First-principles data

PBE predicts that SrMgOS (R3m) (at 16 GPa) has a volume of 15.3 Å³ per atom.
RPBE gives ordered CuTa₀.₅Nb₀.₅O₃ (R3) a volume of 11.6 Å³ per atom.
LDA gives WMoS3Te (P3m1) (-1.5% biaxial strain in the (0001) plane) a volume of 18.1 Å³ per atom.
r2SCAN predicts that B1 ZrC (+1.6% equibiaxial strain in (110)) has a volume of 13.4 Å³ per atom. In experiments on unstrained ZrC (Fm-3m), the volume is 12.98 Å³/atom (298 K, diffraction).
Stillinger-Weber (force field) gives ordered CdS$_{0.5}$Te$_{0.5}$ (P$\bar{4}$m2) (+1.5% equibiaxial strain in (110)) a volume of 29.6 Å³ per atom.
MACE-MPA-0 (machine-learned potential) predicts that Ag$_{2}$Cd (Fd$\bar{3}$m) has a volume of 20.4 Å³ per atom.
r2SCAN gives Y$_{3}$CF$_{5}$ (P$\bar{6}$2m) (P = 6 GPa) a volume of 13.4 Å³ per atom.
PBEsol predicts that NbCrS$_{4}$ (Cmmm) ((010)-layered antiferromagnetic order) has a volume of 18.3 Å³ per atom.